{"formula": "Sn₃HfO₈", "sg": "P4̄2m, no. 111", "case": "under 4 GPa pressure", "xc": "DFT-LDA", "theoretical band gap [eV]": 1.9}
{"formula": "GeSb₂Se₂Te₂", "case": "free-standing 2D crystal, ε_biax = -0.75% in plane", "xc": "HSE06@PBE", "theoretical band gap [eV]": 0.9}
{"formula": "NbTaLuLaO₈", "sg": "P2, no. 3", "case": "+2% (010) biaxial strain", "xc": "DFT (PBEsol)", "theoretical band gap [eV]": 3.5}
{"formula": "rutile HfO₂", "xc": "DFT (PBE)", "theoretical band gap [eV]": 4.1, "measured": "HfO2 (phase not stated): band gap 5.78 eV"}
{"formula": "CoCuYP₂", "sg": "I4̄m2, no. 119", "case": "under uniaxial strain of -4.5% in the [001] direction", "xc": "rSCAN", "theoretical band gap [eV]": 0.0}
{"formula": "rock salt PbS", "case": "+1.5% strain along the [001] axis, no transverse cell relaxation", "xc": "GLLB-SC", "theoretical band gap [eV]": 1.0, "measured": "unstrained PbS (Fm-3m): band gap 0.42 eV (300 K)"}
{"formula": "Au₃InO₂", "sg": "R3̄m, no. 166", "xc": "DFT (PBE)", "theoretical band gap [eV]": 0.0}
{"formula": "In₃P₂Sb", "sg": "I4̄m2, no. 119", "case": "cell parameters taken from In₃As₂Sb", "xc": "LDA (VWN)", "theoretical band gap [eV]": 0.0}
{"formula": "NaKGeF₆", "sg": "F4̄3m, no. 216", "case": "-1.5% biaxial strain in (001), no Poisson relaxation", "xc": "GW (G₀W₀@PBE)", "theoretical band gap [eV]": 10.5}
{"formula": "SnAlAu₂", "sg": "P6̄m2, no. 187", "xc": "DFT (PBE)", "theoretical band gap [eV]": 0.0}
{"formula": "PbBaF₄", "sg": "R3̄m, no. 166", "xc": "r2SCAN meta-GGA", "theoretical band gap [eV]": 5.1}
{"formula": "MoWSe₄", "sg": "P6̄m2, no. 187", "case": "-1% (0001) biaxial strain", "xc": "GW (G₀W₀@PBE)", "theoretical band gap [eV]": 1.2, "measured": "Mo0.5W0.5Se2 (monolayer, P63/mmc): optical gap 1.57 eV (monolayer, 300 K, photoluminescence)"}
{"formula": "MgCaF₄", "sg": "Cmmm, no. 65", "xc": "HSE06@PBE", "theoretical band gap [eV]": 8.9}
{"formula": "AlBN₂", "sg": "P3m1, no. 156", "case": "-3.6% (0001) biaxial strain", "xc": "r2SCAN meta-GGA", "theoretical band gap [eV]": 4.2}
{"formula": "LiY₆In", "sg": "P6̄m2, no. 187", "xc": "DFT (PBE)", "theoretical band gap [eV]": 0.0}
{"formula": "HAlO2", "sg": "Cm", "case": "on the lattice of HCrO2", "xc": "DFT (PBEsol)", "theoretical band gap [eV]": 5.2}